First-principles data

## fergusonite YNbO₄ [C2/c]
DFT (PBE) results
volume: 12.6 Å³ per atom
experiment: volume = 12.22 Å³/atom (diffraction)

## Ca₂SrPBi(110) slab [P4/mmm], 6.1 Å thick film
DFT (PBE) results
mean distance to the nearest neighbour: 2.915 Å
distance between the film's outermost nuclei: 3.293 Å
shortest distance between two atoms: 2.709 Å

## MgP₂TiS₆ [C2], 2D form, 2-layer-thick film
r2SCAN meta-GGA results
remark: not the ground state
largest spin moment on one atom: 1.270 μB

## Zr₂Fe(101) slab [I4/mcm], 10.4 Å thick film
DFT (PBEsol) results
work function: 3.81 eV

## RuCoCuAl₃(010) slab [Amm2], 6.2 Å thick film
DFT (PBEsol) results
density of states within about 0.2 eV of the Fermi level: 0.639 states/eV per atom
spin polarisation near the Fermi level: 0.62 %

## Tl₂WCl₆(110) slab [Fm3̄m], 14.2 Å thick film
DFT (PBEsol) results
work function: 4.56 eV

## AuAgIn [F-43m], neutral Ag vacancy, 24-atom cell, from the pure elements
DFT (PBEsol) results
formation energy: 0.63 eV

## Ta2WMo2 [Fmmm]
PET-OMat-S (machine-learned potential) results
remark: without LO-TO splitting
highest zone-center phonon frequency: 231 cm⁻¹